crystal & space group & system & method & remark & result & expt. \\
\hline
BaSrFeH$_{6}$ & F$\bar{4}$3m, no. 216 & - & HSE06 & - & calculated band gap E$_{g}$ 3.26 eV & - \\
ordered Cd$_{0.75}$Mg$_{0.25}$Te$_{0.5}$Se$_{0.5}$ & Pm, no. 6 & - & PET-OMAD-S (machine-learned potential) & - & formation energy per atom -0.58 eV atom⁻¹ & - \\
SnSi4C5 & R3m & - & r2SCAN & - & directional harmonic mean hole mass ⟨1/m$_{h}$*⟩⁻¹ 0.598 m0 & - \\
ilmenite cadmium metatitanate & - & biaxially strained by -1% in the (0001) plane & PBEsol & - & static dielectric constant ε$_{0}$ 20.8 & unstrained CdTiO3 (R-3): static permittivity 20 (powder, along c, infrared reflectance) \\
ordered WS$_{1.5}$Se$_{0.5}$ & - & nanosheet, uniaxial strain of -1% in the sheet plane, transverse to the shortest primitive vector & r2SCAN & doubtful & E$_{vac}$ − E$_{VBM}$ 5.47 eV & - \\
MnFe$_{2}$PtNi$_{8}$ & Pmm2, no. 25 & - & PET-OMat-S (machine-learned potential) & - & formation energy per atom -0.13 eV atom⁻¹ & - \\
hexagonal gallium monophosphide & - & at the lattice parameters of AlP & PBEsol & - & average nearest-neighbor distance 2.366 Å; mean Ga-site bond distance (CN = 4) 2.368 Å & - \\
strontium titanium oxide & P4mm, no. 99 & at the lattice parameters of BaTiO$_{3}$ & PBEsol & - & average nearest-neighbor distance 2.063 Å; mean Sr-site bond distance (CN = 12) 2.837 Å & - \\
4H-germanium & - & [1$\bar{1}$00]–[11$\bar{2}$0] shear strain: +1.8% & PBE & - & average nearest-neighbor distance 2.489 Å; shortest Ge nearest-neighbour distance 2.489 Å; distance from Ge to its farthest first-shell neighbor 2.514 Å & - \\
CrTi$_{5}$ZrN$_{7}$ & I4mm, no. 107 & [001]–[100] shear strain: +2.4% & r2SCAN & - & density of states N(E) averaged over approximately E$_{F}$ ± 0.4 eV 0.395 states/eV per atom; spin polarisation in the vicinity of the Fermi level 1.25 %; highest spin moment of any atom 2.255 Bohr magnetons & - \\
NaMg14Ta & P-6m2 & - & PBEsol & - & calculated density 2.562 g cm⁻³; average nearest-neighbor distance 3.062 Å; unit cell dimension a 6.330 Å; lattice parameter c 10.16 Å; mean Ta-site bond distance (CN = 12) 3.087 Å & - \\
Mo4S7Se & Cm & -0.8% biaxial strain in the (100) plane & PBE+D3(BJ) & - & atomic volume 17.3 Å³ per atom & - \\
BAlN2 & P-4m2 & - & PET-OMAD-S (machine-learned potential) & - & atomic volume 8.1 Å³ per atom & - \\
manganese monoselenide & R$\bar{3}$m, no. 166 & - & LDA & - & calculated band gap E$_{g}$ 0.24 eV & MnSe (NaCl type, Fm-3m): band gap 2.5 eV \\
ordered Cd$_{0.5}$Zn$_{0.5}$WO$_{4}$ & P2, no. 3 & biaxially strained by -3% in the (010) plane & PBEsol & - & distance from Zn to its farthest first-shell neighbor 2.374 Å; strain along the (010) plane normal 3.943 % & - \\
InAl$_{2}$BN$_{4}$ & Pm, no. 6 & - & rSCAN & - & m$_{e}$* 0.28 m0 & - \\